{"formula": "B4CO4", "case": "slab model of the (110) surface, around 12 Å in thickness, indices relative to the ordered structure's axes, outermost O exchanged for S", "xc": "MVS", "electron affinity (EA) [eV]": 3.91}
{"formula": "Pt9Li2Ag", "sg": "P-3m1", "xc": "MACE-MPA-0 (machine-learned potential)", "isotropic shear modulus μ (Hill approximation) [GPa]": 68.82, "isotropic Young's modulus in the Voigt–Reuss–Hill (VRH) scheme [GPa]": 182.9, "highest Γ-point phonon frequency of the simulation cell [cm-1]": 336.0, "ΔH_mix relative to Pt3Ag (Pm-3m) and Pt3Li (Pm-3m) [meV per atom]": 14.93, "polycrystalline Poisson's ratio ν (Hill average)": 0.329, "polycrystalline P-wave velocity [km/s]": 3.941}
{"formula": "CaAuZnGa2", "sg": "Imm2", "xc": "DFT (r2SCAN)", "density of states N(E) averaged over approximately EF ± 0.4 eV [states/eV per atom]": 0.354}
{"formula": "Mg2LaCo9", "sg": "C2/m", "case": "neutral Mg vacancy, 36-atom cell", "xc": "DFT-PBEsol", "density of states N(E) averaged over approximately EF ± 0.4 eV [states/eV per atom]": 1.261, "spin polarization around the Fermi energy [%]": -65.68, "net μ_spin per cell [μ_B]": 38.26, "largest local magnetic moment (spin contribution) [μ_B]": 1.570}
{"formula": "W2Ir9Ni", "sg": "P4/mmm", "case": "neutral Ir antisite on the Ni site (Ir_Ni), 48-atom simulation cell, with respect to the elemental phases", "xc": "hybrid DFT (HSE06)", "remark": "doubtful: it includes the strain energy of another functional's geometry", "ΔEf [eV]": 0.05}
{"formula": "LiYS2", "sg": "I4_1/amd", "xc": "DFT (LDA)", "remark": "doubtful: it includes the strain energy of another functional's geometry", "E_form [eV atom⁻¹]": -2.00}
{"formula": "CoAg3Cu2", "sg": "P3m1", "case": "(11-20) surface, 6.8 Å film", "xc": "DFT-PBEsol", "magnetic moment per atom [μB/atom]": 0.29}
{"formula": "Pb2SSe", "sg": "Fmmm", "case": "(010) surface, 15.0 Å film", "measured": "bulk PbS0.5Se0.5 (alloy, Fm-3m): band gap = 0.33 eV (300 K)", "xc": "hybrid DFT (HSE06)", "calculated lowest direct band-gap energy E_dir [eV]": 1.306}